La4O4BrClI2 [I4mm] / MS2 / calculated energy gap: 3.88 eV
Fr5CuO2Po [P4/mmm] / r2SCAN meta-GGA / calculated energy gap: 0.39 eV
SrLaAg2Ge2 [P-3m1] / DFT (PBEsol) (remark: doubtful: it relaxed to a cell whose proportions differ from the given one's by over 8%) / stiffness matrix element C33: 62.35 GPa / stiffness matrix element C44: 32.05 GPa / polycrystalline Poisson's ratio ν (Hill average): 0.268 / polycrystalline longitudinal sound velocity: 3.902 km s⁻¹ / polycrystalline shear wave velocity: 2.198 km s⁻¹ / Debye temperature (elastic): 253.1 K
AgTaW2Mo4 [P4/mmm] / PET-MAD-S 1.6 (machine-learned potential) / isotropic shear modulus μ (Hill approximation): 90.70 GPa / Young's modulus (Voigt–Reuss–Hill average): 237.5 GPa / stiffness matrix element C11: 333.7 GPa / stiffness matrix element C12: 133.3 GPa / stiffness matrix element C13: 154.3 GPa / stiffness matrix element C33: 316.3 GPa
L12 TiIr3 / vdW-DF2 (remark: without LO-TO splitting) / highest Γ-point phonon frequency: 164 cm^-1
BaZrO3 [I4/mcm] / SevenNet-l3i5+D3(BJ) (machine-learned potential) / cell volume per atom: 15.1 Å^3/atom [experimental value: BaZrO3 (Pm-3m): volume 14.73 Å³/atom (diffraction)]
PtNi4 [I4/m], -4.5% uniaxial strain along [110] / BLYP / mean density of states in a window of roughly ±0.2 eV centred on E_F: 1.461 states/eV per atom / spin polarization near E_F: -71.36 % / largest local spin magnetic moment μ_spin: 0.636 μB
Sc6InN7 [I4/mmm] / r2SCAN+SOC / cell volume per atom: 11.6 Å^3/atom
SnGe2Si5 [I-42m] / GFN1-xTB (tight binding) / lowest zone-center optical phonon frequency (negative if imaginary): 65.11 cm^-1
Ca3SeSiC2 [Cmmm] / SevenNet-l3i5 (machine-learned potential) / highest Γ-point phonon frequency of the simulation cell: 1085 cm^-1
NiPd5Ag2 [P2/m], at the lattice parameters of Pd5PtAg2 / PET-OMat-S (machine-learned potential) / lowest zone-center optical phonon frequency (negative if imaginary): 51.93 cm^-1
AgAu3SnSb [Pmm2] / r2SCAN meta-GGA / cell volume per atom: 20.6 Å^3/atom
NaCaLuH6 [P-6] / r2SCAN meta-GGA / reciprocal of the direction-averaged inverse hole effective mass: 1.565 m_e
InGa3P2Sb2 [P-4m2], (001)-plane biaxial strain: -3% / PET-MAD-S 1.6 (machine-learned potential) / lowest zone-center optical phonon frequency (negative if imaginary): 53.28 cm^-1
InAl2N3 [P3m1], +2% uniaxial strain along [0001] / r2SCAN meta-GGA (remark: without LO-TO splitting) / highest Γ-point phonon frequency: 780 cm^-1
Ag2ZnSiS4 [Pmn21] / DFT (PBEsol) / enthalpy of formation: -0.51 eV/atom
Nb2RuCu [P4/mmm] / HSE06 hybrid DFT / lowest zone-center optical phonon frequency (negative if imaginary): 133.2 cm^-1
CrB-type ZrAl [Cmcm] / PET-OMat-S (machine-learned potential) / cell volume per atom: 19.7 Å^3/atom
CaLiScIn [F-43m] / RPA@r2SCAN / enthalpy of formation: -0.23 eV/atom
Rb2ScCl5 [P4/mmm] / r2SCAN+D3(BJ)-ATM+SOC (remark: doubtful) / reciprocal of the direction-averaged inverse hole effective mass: 1.522 m_e
B19 MoRh [Pmma] / vdW-DF3-opt1 / mean density of states in a window of roughly ±0.2 eV centred on E_F: 0.791 states/eV per atom / Fermi-surface average of v_F: 5.159 10⁵ m/s
Au5Al [Cmmm] / HSE12s / mean density of states in a window of roughly ±0.2 eV centred on E_F: 0.251 states/eV per atom
ZrRuNiAl [F-43m] / HSE06 hybrid DFT / lowest zone-center optical phonon frequency (negative if imaginary): 173.9 cm^-1
CdBeSSe [Pmn21] / r2SCAN meta-GGA / calculated energy gap: 2.48 eV